DFT results

DFT-PBEsol gives the (11-20) surface of WC-type ZrSe [P-6m2] (15.9 Å film) a calculated energy band gap of 0.0 eV. HSE12s gives orthorhombic Nb2B3 [Cmcm] a calculated energy band gap of 0.0 eV. DFT-HSE06 predicts that tetragonal In4Al4PNAs6 [I-42m] has a calculated energy band gap of 1.0 eV. DFT-HSE06 predicts that cubic Cs2TlRuF6(110) surface [Fm-3m] (6.5 Å thick film) has a calculated energy band gap of 2.7 eV. HSE03 gives cubic TaPtAl(110) surface [F-43m] (19.1 Å thick film) a calculated energy band gap of 0.0 eV. DFT-PBEsol predicts that trigonal NaAgCdSe2 [P3m1] has a calculated energy band gap of 0.0 eV. DFT-PBEsol gives orthorhombic Sr2AgZn(010) surface [Amm2] (4.5 Å thick film) a calculated energy band gap of 0.0 eV. In experiments on HfGe (Pnma), the band gap is 0 eV (metallic, no gap). OFR2 gives cubic HfGe [Fm-3m] a calculated energy band gap of 0.0 eV. DFT-r2SCAN gives the (001) surface of VCr2 [I4/mmm] (12.9 Å film) (remark: doubtful) a calculated energy band gap of 0.0 eV. r²SCAN+SOC predicts that orthorhombic TiMoGe4(110) surface [F222] (8.5 Å thick film) (remark: doubtful: the gap is so narrow that the bands may be crossed or inverted) has a calculated energy band gap of 0.0 eV. DFT-PBEsol gives orthorhombic CaTi2In2Ga2 [Imm2] a calculated energy band gap of 0.0 eV. HSE06+D3(BJ) gives monoclinic Sb6Se4Te5 [C2/m] a calculated energy band gap of 0.2 eV.